With DFT (r2SCAN), we obtain for indium tellurate (In$_2$TeO$_6$) (space group P321) a density of 6.76 g/cm³, an energy above competing phases of -96 meV/atom and a cohesive energy of 4.26 eV/atom.

With r²SCAN+rVV10, we obtain for chalcopyrite BeSiAs$_2$(110) surface a surface energy of 1.15 J/m².

Calculations on the (110) surface of TaPd8 (space group I4/mmm) with DFT (r2SCAN) yield a work function of 4.75 eV.

Calculations on BT2 (BaTi$_2$O$_5$) (space group Pnma) with HSE06 with spin-orbit coupling where it matters, over all directions yield a mean electron mass of 2.05 electron masses.

Calculations on ordered Zn$_2$Zr$_{0.125}$Ti$_{0.875}$O$_4$ (space group C2/m) with r²SCANh yield a net moment of 0.00 μB per atom.

Calculations on 2H delafossite copper(I) aluminate with r²SCAN+rVV10 yield a shear modulus of 89 GPa and a Young's modulus of 231 GPa.

Calculations on LiMgPdSn-type TiFeCoAl(331) surface (no spin) with DFT (r2SCAN) (remark: may be polar) yield a surface energy of 3.27 J/m².

With r²SCAN+rVV10, we obtain for PbGe$_3$ (space group P$\bar{4}$m2) a mean surface energy of the equilibrium shape of 0.72 J/m², a share of the equilibrium shape on its main form of face of 52 %, a flatness of the equilibrium shape of 1.05, an elongation of the equilibrium shape of 1, a sphericity of the equilibrium shape of 0.95 and a formation energy of a 5 nm particle of 0.341 eV per atom.

With r²SCAN+rVV10, we obtain for C$_4$H$_{10}$N$_2$S (space group P2$_1$/c) a volume of 9.1 Å³ per atom. When it is measured, the volume is 9.21 Å³/atom (100 K, diffraction).

Calculations on Al$_4$SnO$_7$(210) surface (space group Pmn2$_1$) with DFT (r2SCAN) yield a surface energy of 1.05 J/m².

Calculations on a neutral Ga vacancy defect (Vac$_{\mathrm{Ga}}$) in BaPd$_6$Ga$_4$ (space group P$\bar{6}$m2) with DFT (r2SCAN) yield a change of the net moment by a vacancy of 0.00 μB.

With DFT (r2SCAN), we obtain for Ca2Pd2Bi (space group Fdd2) (elements: metals) an energy of the cheapest swap of two unlike atoms of 0.37 eV.